Computed values

- Rh9Co2Zn (P4/mmm, tetragonal), V_Co (q = 0) defect, 48-atom simulation cell: HISS (remark: doubtful: the cells may be in different spin or electronic states, so their differences needn't come from the stated change) net spin magnetisation per cell 22.29 Bohr magnetons
- Mn4AlSnC2 (P-6m2, hexagonal), V_Al (q = 0) defect, 32-atom simulation cell: HISS (remark: not the ground state) electronic density of states near the Fermi level (within about 0.4 eV) 0.306 states/eV per atom, spin polarization near the Fermi level 18.94 %, largest atomic spin magnetic moment 3.466 Bohr magnetons
- Cu2In2Sb (C2/m, monoclinic), (010) facet, d_slab = 11.5 Å: r²SCAN computed Eg 0.00 eV
- Sr3Cu2Sn4 (C2/m, monoclinic), (001) facet, d_slab = 9.1 Å: r²SCAN specific surface energy 0.82 J m-2
- Y2Ag2ZrTiS8 (C2/m, monoclinic): GGA-PBEsol E_onset (α = 10 μm⁻¹) 1.552 eV, optical reflectivity at a wavelength of 589 nm 40.20 %, index of refraction at 589 nm 3.332, absorption index k at 589 nm 1.877, index of refraction at 193 nm 2.023, absorption index k at 193 nm 1.646
- CaMg5Ag2 (Immm, orthorhombic), (100) facet, d_slab = 9.0 Å: HSE (remark: doubtful: it includes the strain energy of another functional's geometry) specific surface energy 0.73 J m-2
- Cs6AlSb3 (P21/m, monoclinic): r²SCAN cell volume per atom 45.4 A^3/atom [expt.: volume 44.02 Å³/atom (diffraction)]
- ordered HfS0.2Se1.8 (P3m1, trigonal), Cu_i (q = 0) defect, 60-atom simulation cell: HSE06+D3(BJ) computed widest band gap in the vicinity of the Fermi level 0.803 eV, computed E_LUMO − E_HOMO 0.000 eV
- Ti2PtSe6 (P-31m, trigonal): r2SCAN+rVV10 (remark: doubtful: the gap is so narrow that the bands may be inverted) directional harmonic mean hole mass ⟨1/mh*⟩⁻¹ 0.266 m_0
- TiNb2Mo5 (I4/mmm, tetragonal): r2SCAN+SOC electronic density of states near the Fermi level (within about 0.4 eV) 0.764 states/eV per atom
- rock-salt LaTe (Fm-3m): HSE electronic density of states near the Fermi level (within about 0.4 eV) 0.615 states/eV per atom, Voigt–Reuss–Hill shear modulus 21.35 GPa, Hill Young's modulus EH 57.26 GPa, elastic tensor component C11 153.9 GPa, elastic tensor component C12 13.20 GPa, elastic tensor component C44 6.72 GPa
- WMo2S5Te (Cm, monoclinic): HSE06+D3(BJ) computed Eg 1.37 eV
- Sr2Au2Ge3 (Cmcm, orthorhombic): mBEEF (remark: doubtful: it includes the strain energy of another functional's geometry) heat of formation -0.60 eV atom⁻¹
- Rb2CuCl2Br2 (Cmce, orthorhombic), (001) facet, d_slab = 10.7 Å: r²SCAN average nearest-neighbor distance 2.623 Å, film thickness measured between the outermost atomic centers 10.23 Å, smallest interatomic separation 2.229 Å
- delafossite LaCuO2 (R-3m), Mo substituting for La, 1 in 13: HSE (remark: doubtful: differences from other cells or methods may come from unequal k-meshes, smearings or other settings) largest atomic spin magnetic moment 2.509 Bohr magnetons
- Zr2TiGeO8 (I-4): DFT-LDA computed widest band gap in the vicinity of the Fermi level 3.118 eV, computed E_LUMO − E_HOMO 3.118 eV
- YZr2Ga (Cmcm, orthorhombic): GGA-PBEsol bulk elastic modulus 80 GPa
- TlAt (Fm-3m), neutral At vacancy, 32-atom cell, Tl-rich: PET-MAD-S 1.6 (machine-learned potential) defect formation energy -0.21 eV
- ordered In0.5Al0.5Se (C2/c, monoclinic), (010) facet, d_slab = 12.1 Å: r2SCAN+rVV10 specific surface energy 0.34 J m-2
- LaYSc6 (P-6m2, hexagonal): GGA-PBEsol heat of formation 0.04 eV atom⁻¹
- wolframite indium tantalate (P2/c, monoclinic), Lu_Ta defect, substitution level 1/4: r²SCAN net spin magnetisation per cell 2 Bohr magnetons, largest atomic spin magnetic moment 0.590 Bohr magnetons
- antiperovskite Ba3SnO (Pm-3m, cubic): r²SCAN computed E_LUMO − E_HOMO 0.000 eV
- RuCo4Ni (Amm2, orthorhombic): MACE-MPA-0 (machine-learned potential) cell volume per atom 11.5 A^3/atom
- ZrTiSnS6 (P3m1, trigonal), V_Ti (q = 0) defect, 36-atom simulation cell, with respect to the elemental phases: PET-OMat-S (machine-learned potential) (remark: doubtful: it includes the strain energy of another functional's geometry) defect formation energy 7.32 eV